DFT results

NiCuO<sub>2</sub> [C2/m] (-1% biaxial strain in the (001) plane) was studied in PET-OMat-S (machine-learned potential) (remark: without LO-TO splitting), where its highest-frequency Γ mode without LO–TO splitting equals 539 1/cm.
Within rVV10, 1T-palladium disulfide [P-3m1] is found to have a volume per atom of 18.3 Å³/atom. Experimentally, PdS2 (Pbca) has a volume of 18.99 Å³/atom (diffraction).
Within DFT-r2SCAN, Zn<sub>3</sub>Pd<sub>3</sub>ScMg<sub>5</sub> [Imm2] is found to have a density of states within about 0.4 eV of the Fermi energy of 0.375 states/eV per atom and an enthalpy of mixing ΔH<sub>mix</sub> from the Fm-3m end members Sc<sub>2</sub>PdZn and Mg<sub>2</sub>PdZn of 6.038 meV/atom.
Ti2V3Fe [R-3m] was studied in DFT-r2SCAN, where its density of states within about 0.4 eV of the Fermi energy equals 1.009 states/eV per atom.